First-principles data

Al<sub>3</sub>GaN<sub>3</sub>P (space group Cm) (-3% isotropic strain within the (010) plane) was studied in LDA, where its volume equals 12.1 Å^3/atom.

the copper chromium indium oxide Cu<sub>2</sub>CrInO<sub>4</sub> (space group C2/m) was studied in r2SCAN (remark: not the ground state), where its max. atomic spin moment m<sub>s</sub> equals 2.644 μB.

the lutetium indium tantalum oxide LuInTa<sub>2</sub>O<sub>8</sub> (space group Cm) was studied in SCAN+rVV10 (remark: doubtful), where its conduction-band effective mass equals 1.33 m₀.

Within PET-OMAD-S (machine-learned potential), HgZn<sub>2</sub>PI<sub>3</sub> (space group Pm) (remark: without LO-TO splitting) is found to have a maximum zone-center phonon frequency (no LO-TO splitting) of 377 cm-1.

PtZrS<sub>3</sub>Te (space group P3m1) was studied in HSE06+D3(BJ), where its volume equals 21.3 Å^3/atom.

the lanthanum silicide La<sub>2</sub>Si (space group Cmcm) was studied in PBEsol, where its near-Fermi-level density of states (DOS, window half-width ≈ 0.2 eV) equals 1.062 states/eV per atom, its Hill-averaged shear modulus G<sub>H</sub> equals 18.83 GPa, its Young's modulus (Voigt–Reuss–Hill average) equals 49.77 GPa, its Drude ħω_p (rms average over x, y and z) equals 2.608 eV, its bulk resistivity × MFP, directional mean equals 23.48 10⁻¹⁶ Ω m² and its Poisson's ratio from the Hill-averaged bulk and shear moduli equals 0.322.

Within PBEsol, Sn<sub>3</sub>C<sub>3</sub>Si<sub>2</sub> (space group P3m1) is found to have a bulk modulus of 112 GPa.

Ge<sub>3</sub>Sn<sub>6</sub>C (space group R3m) was studied in LDA, where its volume equals 25.9 Å^3/atom.

ScTiAg8 (space group P4/m) was studied in PBEsol, where its bulk modulus equals 122 GPa.

GaInSTe<sub>2</sub> (space group Cc) (-1% isotropic strain within the (001) plane) was studied in r2SCAN, where its cell length a equals 12.49 Å, its b equals 7.154 Å, its length of lattice vector c equals 8.168 Å, its crystal density equals 4.989 g/cm^3, its average nearest-neighbor distance ⟨d<sub>NN</sub>⟩ equals 2.431 Å and its smallest first-neighbour distance of tellurium equals 2.643 Å.

Within r2SCAN+rVV10+SOC, MoTiS<sub>2</sub>Te<sub>2</sub> (space group P-6m2) is found to have a near-Fermi-level density of states (DOS, window half-width ≈ 0.2 eV) of 0.784 states/eV per atom, a max. atomic spin moment m<sub>s</sub> of 0.068 μB and a highest atom-resolved orbital moment m<sub>L</sub> in absolute value of 0.008 μB.

Within PBEsol, the cesium thallium gallium chloride Cs<sub>2</sub>TlGaCl<sub>6</sub> (space group Fm-3m) is found to have a formation enthalpy of -1.54 eV atom⁻¹.

ordered ZnS<sub>0.5</sub>Se<sub>0.5</sub> (space group I-42d) (+0.5% isotropic strain within the (110) plane) was studied in Stillinger-Weber (force field), where its volume equals 21.6 Å^3/atom.

intermetallic Ti<sub>3</sub>Li (space group P4/mmm) was studied in HSE06, where its lowest zone-centre optic mode frequency (negative when imaginary) equals 121.6 cm-1.

Au4Pb4Bi3Sb (space group P-43m) was studied in SCAN (remark: doubtful: it includes the strain energy of another functional's geometry), where its ΔH<sub>mix</sub> relative to AuPbSb (F-43m) and AuPbBi (F-43m) equals -2.412 meV per atom.

Within r2SCAN, 10H-ZnS (space group P63mc) (-1.5% biaxial strain in the (11-20) plane) is found to have an energy relative to the unstrained structure of 3.852 meV per atom and a mean biaxial stress (tension positive) of -2.104 GPa.

the zinc tin telluride Zn<sub>2</sub>SnTe<sub>4</sub> (space group I-4) was studied in r2SCAN, where its crystal density equals 5.585 g/cm^3, its average nearest-neighbor distance ⟨d<sub>NN</sub>⟩ equals 2.679 Å, its cell length a equals 6.081 Å, its length of lattice vector c equals 12.22 Å and its average Te-site bond length (3 nearest neighbors) equals 2.704 Å.

Within PBEsol, the indium bismuth oxide InBiO<sub>4</sub> (space group C2/c) (remark: without LO-TO splitting) is found to have a maximum zone-center phonon frequency (no LO-TO splitting) of 611 cm-1.

Within r2SCAN, BaRuCuGe2 (space group I-4m2) is found to have a crystal density of 6.943 g/cm^3, an average nearest-neighbor distance ⟨d<sub>NN</sub>⟩ of 2.629 Å, a cell length a of 4.027 Å, a length of lattice vector c of 13.19 Å and an average Cu-site bond length (4 nearest neighbors) of 2.424 Å.

Within PBEsol, intermetallic Au<sub>3</sub>Al (space group P4/mmm) (remark: without LO-TO splitting) is found to have a maximum zone-center phonon frequency (no LO-TO splitting) of 171 cm-1.

TiNiAl (space group P63/mmc) was studied in r2SCAN, where its volume equals 13.7 Å^3/atom.

Zn<sub>2</sub>GeSiSb<sub>4</sub> (space group I-4) was studied in PBEsol+D3(BJ) (remark: doubtful: it includes the strain energy of another functional's geometry), where its formation enthalpy equals 0.11 eV atom⁻¹.

Within r2SCAN+rVV10, intermetallic WNi<sub>3</sub> (space group Pm-3n) is found to have a near-Fermi-level density of states (DOS, window half-width ≈ 0.2 eV) of 0.229 states/eV per atom.

rock-salt HfN (space group Fm-3m) (uniaxial strain ∥ [111]: +2.4%, transverse dimensions constant) was studied in HISS+SOC, where its calculated energy band gap equals 0.00 eV. In the lab, unstrained HfN (Fm-3m) shows a band gap of 0 eV (a metal, no gap).

Within WC, ordered CaS<sub>0.5</sub>Se<sub>0.5</sub> (space group R-3m) (-1.5% isotropic strain within the (0001) plane) is found to have a volume of 23.4 Å^3/atom.

intermetallic WPt<sub>5</sub> (space group P-62m) (pressure: 6 GPa) was studied in HSE06, where its lowest zone-centre optic mode frequency (negative when imaginary) equals 75.23 cm-1.

Within PBEsol+D3(BJ), the lithium strontium titanium oxide Li<sub>2</sub>SrTiO<sub>4</sub> (space group I-42m) (with the lattice vectors of Li<sub>2</sub>BaTiO<sub>4</sub>) is found to have a static k value of 11.6.

intermetallic TiOs<sub>2</sub>Sn (space group Fm-3m) (with the lattice vectors of TiOs<sub>2</sub>Ge) was studied in r2SCAN (remark: without LO-TO splitting), where its maximum zone-center phonon frequency (no LO-TO splitting) equals 278 cm-1.

Within PBEsol, intermetallic TiAl<sub>3</sub> (space group Pmmm) is found to have a volume of 16.0 Å^3/atom.

Within SevenNet-l3i5 (machine-learned potential), In<sub>4</sub>La<sub>4</sub>SeS (space group C2/m) is found to have a volume of 29.4 Å^3/atom.

Within HSE06, Mg2Pb3S5 (space group R-3m) is found to have a calculated smallest direct gap of 1.385 eV and a directional harmonic mean hole mass ⟨1/m<sub>h</sub>*⟩⁻¹ of 0.244 m₀.

Within PBEsol+D4, wurtzite MgSe is found to have a static k value of 7.2.